First-principles data

| crystal | space group | system | lab value | functional | remark | K0 [GPa] |
|---|---|---|---|---|---|---|
| InGa5Al2Te8 | P3m1 | - | - | PET-OMAD-S+D3(BJ) (machine-learned potential) | - | 34 |
| Sn5C3 | P-43m, #215 | - | - | MACE-MPA-0 (machine-learned potential) | - | 103 |
| PbZrO3 | P4mm | on the lattice of PbTiO3 | PbZrO3 (orthorhombic (I), Pbam): bulk modulus 154 GPa (Birch-Murnaghan fit with K' fixed at 4, high-pressure X-ray diffraction) | PBEsol | - | 218 |
| MgMnCl2Br2 | C2/m, #12 | - | - | rVV10 | - | 23 |
| zinc-blende Si0.5Ge0.5 | - | - | - | optB88-vdW | - | 72 |
| HfW2Si6 | C2/m, #12 | - | - | PET-OMat-S (machine-learned potential) | - | 172 |
| chromium(III) tantalate | Cmmm, #65 | - | CrTaO4 (alloy, P42/mnm): bulk modulus 181 GPa | MACE-MPA-0 (machine-learned potential) | - | 206 |
| CuPt-ordered In0.5Ga0.5Sb | - | - | - | PBE | - | 40 |
| PbK4I6 | Pbam, #55 | - | - | MACE-MPA-0 (machine-learned potential) | - | 9 |
| ScGaInAs3 | P3m1, #156 | - | - | SevenNet-0 (machine-learned potential) | - | 50 |
| rutile tungsten(IV) oxide | P4_2/mnm, #136 | - | - | PET-OMAD-S (machine-learned potential) | - | 285 |
| α-quartz silicon(IV) oxide | - | - | bulk modulus 36.5 GPa (quartz, isotropic polycrystalline average) | PBE+D3(BJ) | - | 37 |
| Cu | Fm-3m | - | bulk modulus 138 GPa (293 K) | PBEsol | doubtful | 176 |
| ZnPbS2 | P6_3mc, #186 | - | - | rVV10 | - | 46 |
| Ag3Al4 | I4/mmm | - | - | PET-OMAD-S (machine-learned potential) | - | 95 |
| CoFeF4 | Cmmm, #65 | - | - | SevenNet-0 (machine-learned potential) | - | 96 |